DFT results

[HSE06] NaNiF3 (Cmcm), neutral F vacancy (site 1 of 2), 30-atom cell (remark: not the ground state; doubtful): theoretical largest gap near E_F = 2.551 eV
[HSE06] Ga6AlAs7 (R3), neutral As vacancy (site 3 of 3), 42-atom cell (remark: doubtful): theoretical largest gap near E_F = 0.656 eV, net magnetic moment of the simulation cell (spin only) = 0.500 Bohr magnetons, maximum site-projected spin moment = 0.071 Bohr magnetons
[HSE06] β-gallium(III) selenide, point defect Rh_Ga (site 1 of 2), 8.33% Rh (remark: doubtful): theoretical largest gap near E_F = 0.905 eV; vs observed: undoped Ga2Se3 (β, Cc): band gap 2.04 eV (77 K, indirect, electroabsorption)
[GGA-PBEsol] RbSbF3Br (P-1, no. 2), point defect Ge_Sb, 1 in 6: theoretical largest gap near E_F = 2.424 eV, theoretical highest occupied to lowest unoccupied eigenvalue gap = 0.575 eV
[PBE0] Cd5HgTe6 (R3), neutral Te vacancy (site 3 of 4), 24-atom cell: theoretical largest gap near E_F = 1.906 eV, theoretical highest occupied to lowest unoccupied eigenvalue gap = 1.906 eV
[LDA] CsScS2 (R-3m), Mg substituting for Sc, 1 in 7: theoretical largest gap near E_F = 1.768 eV, theoretical highest occupied to lowest unoccupied eigenvalue gap = 0.000 eV
[r²SCAN] Cd3Hg2Se2Te3 (Cm, no. 8), vanadium replacing Cd (next to 4 Te), 1 in 9 (remark: doubtful: the moment doesn't fit the electron count, so bands are partly filled on this k-mesh): theoretical largest gap near E_F = 0.295 eV, theoretical highest occupied to lowest unoccupied eigenvalue gap = 0.000 eV
[AM05] Mg2AgInS4 (I-42m, no. 121), point defect Bi_Mg, 1 in 10: theoretical largest gap near E_F = 1.674 eV, theoretical highest occupied to lowest unoccupied eigenvalue gap = 0.000 eV
[DD-PBE0] FrTl2Cl3 (I4/mmm, no. 139), point defect V_Cl[0] (next to 1 Fr and 5 Tl), 30-atom cell: theoretical largest gap near E_F = 3.092 eV, theoretical highest occupied to lowest unoccupied eigenvalue gap = 1.686 eV, net magnetic moment of the simulation cell (spin only) = 1 Bohr magnetons, maximum site-projected spin moment = 0.233 Bohr magnetons
[HSE06] iron(II) tantalate (C2/m, no. 12), point defect V_Ta[0], 36-atom cell: theoretical largest gap near E_F = 3.257 eV, theoretical highest occupied to lowest unoccupied eigenvalue gap = 3.257 eV, net magnetic moment of the simulation cell (spin only) = 19 Bohr magnetons, maximum site-projected spin moment = 4.066 Bohr magnetons
[GGA-PBEsol] Ga2AlN3 (P-4m2, no. 115), point defect V_Ga[0] (site 3 of 3), 48-atom cell: theoretical largest gap near E_F = 1.201 eV, theoretical highest occupied to lowest unoccupied eigenvalue gap = 0.000 eV; vs observed: Ga2AlN3 (alloy, P63mc): band gap 4.09 eV (film, photoluminescence peak)
[HSE06] Rb2LiTiCl6 (P-3m1), neutral Ti interstitial, 30-atom cell (remark: doubtful): theoretical largest gap near E_F = 1.896 eV
[HSE06] CoFeNiO4 (Imma, no. 74): theoretical largest gap near E_F = 2.159 eV, theoretical highest occupied to lowest unoccupied eigenvalue gap = 2.159 eV, maximum site-projected spin moment = 3.974 Bohr magnetons
[GGA-PBEsol] Pb2CdSe2Te (P-3m1, no. 164): theoretical largest gap near E_F = 0.332 eV, theoretical highest occupied to lowest unoccupied eigenvalue gap = 0.332 eV
[LDA] Cd2Zn3Te5 (R3m, no. 160): theoretical largest gap near E_F = 0.540 eV, theoretical highest occupied to lowest unoccupied eigenvalue gap = 0.540 eV; vs observed: Cd0.4Zn0.6Te (alloy, zincblende, F-43m): optical gap 1.7 eV (film, direct, thermally evaporated, annealed at 400 C in Ar, UV-VIS-NIR spectroscopy)
[PBEsol+D3(BJ)] CaN6 (Fddd, no. 70): theoretical largest gap near E_F = 3.515 eV, theoretical highest occupied to lowest unoccupied eigenvalue gap = 3.515 eV
[PBE0] ScIn2CrO6 (R3, no. 146), point defect Ga_In (site 2 of 2), 1 in 8: theoretical largest gap near E_F = 4.391 eV, theoretical highest occupied to lowest unoccupied eigenvalue gap = 4.391 eV, net magnetic moment of the simulation cell (spin only) = 12 Bohr magnetons, maximum site-projected spin moment = 2.624 Bohr magnetons
[HSE06+D3(BJ)] ZrS3 (P21/m), In substituting for Zr, 1 in 8: theoretical largest gap near E_F = 0.844 eV, theoretical highest occupied to lowest unoccupied eigenvalue gap = 0.519 eV, net magnetic moment of the simulation cell (spin only) = 1 Bohr magnetons, maximum site-projected spin moment = 0.147 Bohr magnetons; vs observed: undoped ZrS3 (P21/m): band gap 2.0 eV (roughly, at an unstated temperature)
[LAK] NaAu3TiTe4 (P-43m, no. 215): theoretical largest gap near E_F = 0.879 eV, theoretical highest occupied to lowest unoccupied eigenvalue gap = 0.879 eV
[r²SCAN] beta′-molybdenum trioxide (P2_1/c, no. 14), point defect Na_Mo (6-fold site), 1 in 8: theoretical largest gap near E_F = 1.143 eV, theoretical highest occupied to lowest unoccupied eigenvalue gap = 1.143 eV; vs observed: undoped MoO3 (orthorhombic, Pnma): band gap 3.03 eV (powder, UV-vis diffuse reflectance)
[WC] CuZnF5 (C2/c), neutral F vacancy (site 3 of 3), 28-atom cell (remark: not the ground state; doubtful: the moment doesn't fit the electron count, so bands are partly filled on this k-mesh): theoretical largest gap near E_F = 3.287 eV, theoretical highest occupied to lowest unoccupied eigenvalue gap = 0.000 eV
[HSE06] Cd4Zn3S6Se (R3m, no. 160): theoretical largest gap near E_F = 1.714 eV, theoretical highest occupied to lowest unoccupied eigenvalue gap = 1.714 eV
[LAK] half-Heusler ZrIrAs, point defect V_As[0], 48-atom cell: theoretical largest gap near E_F = 0.540 eV, theoretical highest occupied to lowest unoccupied eigenvalue gap = 0.000 eV
[HSE06] mercury telluride (P3_221, no. 154), point defect Sn_Hg, 1 in 12: theoretical largest gap near E_F = 1.047 eV, theoretical highest occupied to lowest unoccupied eigenvalue gap = 1.047 eV; vs observed: undoped HgTe (F-43m): band gap 0.0 eV (300 K)
[LDA] HfPt2S3Se3, N substituting for S (site 2 of 3) in a sheet, 1 in 9 (remark: doubtful): theoretical largest gap near E_F = 0.257 eV
[r2SCAN+rVV10+SOC] Bi2Se3O10 (C2/c, no. 15), point defect P_Bi, 1 in 4: theoretical largest gap near E_F = 3.086 eV, theoretical highest occupied to lowest unoccupied eigenvalue gap = 3.086 eV
[DSH] calcium titanate-type magnesium aluminate: theoretical largest gap near E_F = 9.069 eV, theoretical highest occupied to lowest unoccupied eigenvalue gap = 9.069 eV
[DD-RSH-CAM] ilmenite-type CuVO3 (R-3): theoretical largest gap near E_F = 1.724 eV, theoretical highest occupied to lowest unoccupied eigenvalue gap = 1.724 eV
[ωB97X] Al5P2AsSb2 (Cm): theoretical largest gap near E_F = 5.276 eV, theoretical highest occupied to lowest unoccupied eigenvalue gap = 5.276 eV
[GW (G₀W₀@PBEsol)] Sc2HfSiO7 (Cm), neutral O vacancy (site 5 of 5), 44-atom cell (remark: doubtful): theoretical largest gap near E_F = 3.491 eV
[r²SCAN] Li2MnF5 (C2/c, no. 15), point defect V_F[0] (next to 3 Li and 1 Mn), 32-atom cell (remark: doubtful): theoretical largest gap near E_F = 1.241 eV, theoretical highest occupied to lowest unoccupied eigenvalue gap = 0.214 eV
[HSE06] germanium disulfide (Fdd2, no. 43), point defect I_S (site 2 of 3), 1 in 24 (remark: doubtful: a hybrid seldom loses a moment, so this one has probably kept a false state from its start): theoretical largest gap near E_F = 1.824 eV, theoretical highest occupied to lowest unoccupied eigenvalue gap = 0.000 eV, net magnetic moment of the simulation cell (spin only) = 0.000 Bohr magnetons, maximum site-projected spin moment = 0.000 Bohr magnetons; vs observed: undoped GeS2 (amorphous): optical gap 3.2 eV (298 K, approximate)